Computed values

## delta-Y2S3 [P21/m]
RPBE results
E_f: -2.0 eV per atom
experimental value: formation enthalpy = -1180 kJ/mol (298 K)

## olivine-type cadmium orthogermanate
r2SCAN0 results
E_f: -1.6 eV per atom

## cubic thallium manganese chloride
PBE0 results
E_f: -1.4 eV per atom

## antifluorite Rb2O [Fm-3m]
PET-MAD (a learned potential that was trained on r2SCAN), at its own relaxed structure and not DFT's results
E_f: -1.1 eV per atom
experimental value: formation enthalpy = -78.9 kcal/mol (marked doubtful in source)

## PbF2 [Fm-3m]
r2SCAN, corrected for spin-orbit coupling results
E_f: -2.4 eV per atom
experimental value: formation enthalpy = -675.99 kJ/mol (β, 298.15 K)

## spinel sodium tungstate
PBE+U results
E_f: -2.3 eV per atom
experimental value: formation enthalpy = -1547 kJ/mol

## KTA (potassium titanyl arsenate)
PBE0 results
E_f: -2.3 eV per atom

## cubic Laves phase MgCu2
r²SCAN results
E_f: -0.1 eV per atom
experimental value: formation enthalpy = -35.1 kJ/mol, or -0.121 eV/atom (cubic, 298 K)

## Bi2I4O13 [No. 19]
revPBE results
E_f: -0.4 eV per atom

## AuCu3-type LuPt3
GGA-PBEsol results
E_f: -1.0 eV per atom

## orthorhombic strontium hydride
r²SCAN results
E_f: -0.7 eV per atom
experimental value: formation enthalpy = -180 kJ/mol (orthorhombic)

## HoPt3 [Pm-3m]
optB86b-vdW results
E_f: -1.1 eV per atom

## carlinite (thallium(I) sulfide)
LAK results
remark: it relaxed far from the starting structure
E_f: -0.5 eV per atom
experimental value: Tl2S (R-3): formation enthalpy = -97.1 kJ/mol, or -0.335 eV/atom (298 K)

## La-Pt compound LaPt [No. 63]
LDA results
E_f: -1.1 eV per atom
experimental value: formation enthalpy = -199 kJ/mol (298 K, high temperature calorimetry)

## PbB4O7 (lead tetraborate) [No. 31]
optB86b-vdW results
E_f: -2.4 eV per atom
experimental value: formation enthalpy = -2858 kJ/mol (298 K)

## HfRh [Pm-3m]
vdW-DF-cx results
E_f: -0.8 eV per atom
experimental value: formation enthalpy = -191.6 kJ/mol (experimental value quoted from Topor and Kleppa)

## Os2Si3 (osmium sesquisilicide) [No. 60]
r2SCAN-L results
E_f: -0.3 eV per atom
experimental value: formation enthalpy = -49.5 kcal/mol (298 K)

## Heusler Ru2MnGa [No. 225]
r²SCAN results
E_f: -0.3 eV per atom

## spinel nickel chromite [No. 227]
B3LYP results
E_f: -2.2 eV per atom
experimental value: formation enthalpy = -1375.7 kJ/mol (cubic, 298 K)

## alpha-cadmium arsenide [No. 142]
r²SCAN results
E_f: -0.2 eV per atom
experimental value: formation enthalpy = -56.01 kJ/mol (emf of a molten-salt cell)

## Li3Al2 [R-3m]
RPBE results
E_f: -0.2 eV per atom

## Heusler Co2FeGe [Fm-3m]
revPBE+D3 results
E_f: -0.2 eV per atom
experimental value: formation enthalpy = -46 kJ/mol, or -0.12 eV per atom (give or take 0.022, at 298 K, by direct synthesis calorimetry)

## ZrCl3 (zirconium trichloride) [No. 193]
vdW-DF-cx results
E_f: -1.9 eV per atom
experimental value: ZrCl3 (phase not stated): formation enthalpy = -179 kcal/mol (single crystal, 298.15 K)

## KV2O4(IO3)3 [No. 46]
rev-vdW-DF2 results
E_f: -1.3 eV per atom